DFT results

Within DFT-HSE06, Cd4TeSe3 (space group P-43m) (on the lattice of Hg4TeSe3) is found to have a computed Eg of 1.40 eV.
Within rSCAN, TiTaNi4 (space group No. 216) is found to have a magnetic moment of 0.29 μ_B/atom.
Within DFT-PBEsol, gamma-tin nitride is found to have an effective mass of electrons of 0.09 mₑ.
LaAu (space group No. 63) (at a pressure of 1 GPa) was studied in WC, where its mean density of states in a window of roughly ±0.2 eV centred on EF equals 0.711 states/eV per atom and its average band velocity magnitude at EF equals 4.484 10⁵ m/s.
Within PBE+D3(BJ), FeTaS4 (space group No. 187) ((0001) biaxial strain, ε = +1.5%) is found to have an a of 3.281 Å, a c-axis length of 11.37 Å, a ρ of 5.721 g/cm^3, a mean nearest-neighbour (NN) spacing of 2.376 Å, a minimum first-shell coordination distance d_min of Ta of 2.462 Å and a maximum distance from Ta to its first-shell neighbors of 2.462 Å.
Within PW91, B20 cobalt monosilicide (space group No. 198) ((001) biaxial strain, ε∥ = -3%, ε⊥ = 0) is found to have a ΔE vs. the undeformed cell of 35.58 meV/atom and a ⟨σ∥⟩ (tension positive) of -18.32 GPa.
Within PET-OMat-S (machine-learned potential), La2AlInGeSi (space group Imm2) (-1.5% uniaxial strain along [100]) is found to have an atomic volume of 24.6 Å3/atom.
Within DFT-r2SCAN, Au3Cu3Sn2 (space group No. 38) is found to have a computed Eg of 0.00 eV.
Within DFT-PBE, Ga2AlN3 (space group No. 44) (remark: without LO-TO splitting) is found to have a highest-frequency Γ mode without LO–TO splitting of 683 1/cm.
nickel monosilicide (space group No. 59) was studied in SevenNet-0 (machine-learned potential) (remark: doubtful: it relaxed to a cell whose proportions differ from the given one's by over 8%), where its wavenumber of the lowest-lying optical phonon at the Brillouin zone centre (negative if imaginary) equals 159.2 1/cm.
Within PET-OMat-S (machine-learned potential), GaAlNP (space group No. 156) is found to have a stiffness matrix element C44 of 41.73 GPa.
Within rSCAN, Pb3CdSe4 (space group C2/m) (+1.5% biaxial strain in the (100) plane) is found to have an effective mass of electrons of 0.21 mₑ.
Within DFT-PBE, Pt2Pd2Si3Ge (space group No. 6) is found to have an atomic volume of 15.6 Å3/atom.
Within DFT-r2SCAN, Ti2NbTa2C5 (space group No. 160) (at a pressure of 1.5 GPa) is found to have an atomic volume of 10.8 Å3/atom.
Na4RuO4 (space group No. 87) was studied in DFT-PBE, where its ρ equals 3.455 g/cm^3, its mean nearest-neighbour (NN) spacing equals 2.082 Å, its a equals 7.202 Å, its c-axis length equals 4.763 Å and its average distance from the Ru site to its 4 nearest neighbors equals 1.906 Å.
Within PET-OMat-S (machine-learned potential), V2ReRu (space group No. 225) is found to have an atomic volume of 13.8 Å3/atom.
Ga4TeSeS2 (space group No. 156) ((0001) biaxial strain, ε = +1.5%) was studied in rVV10, where its a equals 3.899 Å, its c-axis length equals 15.73 Å, its ρ equals 4.407 g/cm^3, its mean nearest-neighbour (NN) spacing equals 2.493 Å, its minimum first-shell coordination distance d_min of S equals 2.448 Å and its maximum distance from S to its first-shell neighbors equals 2.452 Å.
Within DFT-PBE, CdZn7S8 (space group No. 156) (under +1.8% shear between [0001] and [1-100]) (remark: without LO-TO splitting) is found to have a highest-frequency Γ mode without LO–TO splitting of 330 1/cm.
GeSiO4 (space group No. 173) was studied in rigid-ion Morse (force field) (remark: doubtful), where its atomic volume equals 18.9 Å3/atom.
YHF2 (space group No. 123) was studied in SevenNet-0 (machine-learned potential), where its wavenumber of the lowest-lying optical phonon at the Brillouin zone centre (negative if imaginary) equals 92.44 1/cm.
Zr4Ni2P5 (space group No. 164) was studied in DFT-PBE, where its magnetic moment equals 0.00 μ_B/atom.
Experiment gives Au (Fm-3m) a volume of 16.88 Å³/atom (293 K, diffraction). fcc gold was studied in PW91, where its atomic volume equals 18.2 Å3/atom.
Within MACE-MPA-0+D3(BJ) (machine-learned potential), cubic pyrochlore calcium pyrotantalate is found to have a heat of formation of -3.26 eV atom⁻¹.
chromium(II) bromide (space group No. 12) (at a pressure of 3 GPa) was studied in DFT-HSE06 (remark: not the ground state), where its highest spin magnetic moment among all atomic sites equals 3.568 μB.
LaRu2Ge2 (space group No. 139) was studied in DFT-PBEsol, where its wavenumber of the lowest-lying optical phonon at the Brillouin zone centre (negative if imaginary) equals 104.8 1/cm.
HfGeSiO6 (space group No. 3) was studied in DFT-PBEsol, where its computed Eg equals 4.45 eV.
K2TaNbO6 (space group Amm2) was studied in revPBE, where its computed smallest valence-to-conduction band gap at the same k-point equals 3.729 eV.
ScCdInO4 (space group No. 74) (+3% strain along [100], no Poisson relaxation) was studied in DFT-PBE, where its mean nearest-neighbour (NN) spacing equals 2.186 Å, its minimum first-shell coordination distance d_min of In equals 2.219 Å and its maximum distance from In to its first-shell neighbors equals 2.244 Å.
As measured, Sn (I41/amd) has a Poisson's ratio of 0.34 (polycrystal, rolled), a longitudinal speed of sound of 3.32 km/s (298 K) and a transverse speed of sound of 1670 m/s (298 K, rolled). As measured, Sn (bct, I41/amd) has a Vickers hardness of 5 kgf/mm² (annealed). As measured, Sn (phase not stated) has a Debye temperature of 195 K (calorimetric, low temperature). tin (space group No. 139) was studied in GFN1-xTB (tight binding), where its stiffness matrix element C44 equals 16.12 GPa, its ν_VRH equals 0.400, its HV (empirical estimate) equals 1.664 GPa, its longitudinal acoustic velocity (polycrystalline average) equals 3.489 km s⁻¹, its speed of sound (shear waves, polycrystal) equals 1.423 km s⁻¹ and its Debye temperature ΘD from the average sound velocity equals 145.0 K.
ZnPt2In3 (space group No. 160) (at the lattice parameters of MgPt2In3) was studied in DFT-PBE, where its mean nearest-neighbour (NN) spacing equals 2.737 Å and its average distance from the Zn site to its 4 nearest neighbors equals 2.773 Å.
Within SCAN, PbSi5Ge6 (space group No. 156) (uniaxial [0001] strain of +2%) is found to have a mean density of states in a window of roughly ±0.4 eV centred on EF of 0.130 states/eV per atom.
In experiments on unstrained CuCl (F-43m), the volume is 19.90 Å³/atom (diffraction). zinc-blende copper(I) chloride ((110) biaxial strain, ε = +0.75%) was studied in CHGNet 0.3.0+D3(BJ) (machine-learned potential), where its atomic volume equals 18.8 Å3/atom.